DFT results

| Formula | Space group | System | Method | Remark | Result | lab value |
|---|---|---|---|---|---|---|
| SnMoSe4 | P2/m | - | revTPSS | - | mean density of states in a window of roughly ±0.2 eV centred on E$_{F}$ 0.541 states/eV per atom | - |
| wurtzite GaAs | - | -1.5% biaxial strain in the (0001) plane | PET-OMAD-S (machine-learned potential) | - | lowest Γ-point phonon frequency excluding acoustic modes (imaginary reported as negative) 51.11 cm⁻¹ | - |
| PbSnSSe | R3m | +0.8% biaxial strain in the (0001) plane | PBE+SOC | - | cell volume per atom 27 Å³/atom | - |
| c-BN | - | - | LDA | - | electron band mass 0.39 m0 | - |
| BaPbOS | R3m | - | revTPSS | doubtful: it includes the strain energy of another functional's geometry | ΔE$_{f}$ -1.5 eV atom⁻¹ | - |
| ordered Si$_{0.5}$Ge$_{2.5}$N$_{4}$ | Pm | -0.8% biaxial strain in the (001) plane | PBE | doubtful | harmonic average of the effective mass of holes over crystal directions 5.470 m0 | - |
| ZnBe$_{2}$N$_{2}$ | P$\bar{3}$m1 | - | GW (G0W0@LDA) | - | computed lowest direct band-gap energy E$_{dir}$ 5.076 eV | - |
| ZrReS2Te2 | P-6m2 | at 1 GPa | r2SCAN+rVV10 | - | cell volume per atom 22 Å³/atom | - |
| ordered K$_{0.5}$Li$_{0.5}$S | P6$_{3}$/mmc | - | SevenNet-0 (machine-learned potential) | without LO-TO splitting | ω$_{max}$(Γ) 492 cm⁻¹ | - |
| ordered Hf$_{0.6}$Zr$_{0.4}$N | R$\bar{3}$m | -2.25% biaxial strain in the (0001) plane | PBEsol | - | computed electronic band gap 0.0 eV | - |
| tetragonal PbTiO3 | P4mm | +1.6% biaxial strain in the (001) plane | GW (G0W0@PBE) | - | computed electronic band gap 3.3 eV | - |
| ZnTe | P6$_{4}$22 | - | bond-order (force field) | doubtful: it relaxed to a cell whose proportions differ from the given one's by over 8%; without LO-TO splitting | ω$_{max}$(Γ) 252 cm⁻¹ | ZnTe (zinc blende, F-43m): highest zone-centre phonon 177 cm⁻¹ (single crystal, 300 K, off-resonance Raman) |
| IrMn | C2/m | - | PBEsol | - | lattice parameter a 4.613 angstrom; unit-cell edge length b 2.683 angstrom; c lattice constant 4.481 angstrom; density 15.77 g/cm³; mean nearest-neighbor separation 2.603 angstrom; angle between the a and c axes of the conventional cell 110.2 degrees | - |
| Sr$_{2}$MnCoO$_{6}$ | P4/mmm | -2.4% biaxial strain in the (100) plane | LDA | - | computed electronic band gap 0.0 eV | - |
| BiSbO$_{2}$Te$_{2}$ | Cmmm | at 3 GPa | PBE+D4 | - | mean density of states in a window of roughly ±0.2 eV centred on E$_{F}$ 0.341 states/eV per atom | - |
| MgSnZn$_{2}$O$_{4}$ | C2/m | at 4 GPa | SevenNet-0 (machine-learned potential) | - | cell volume per atom 12 Å³/atom | - |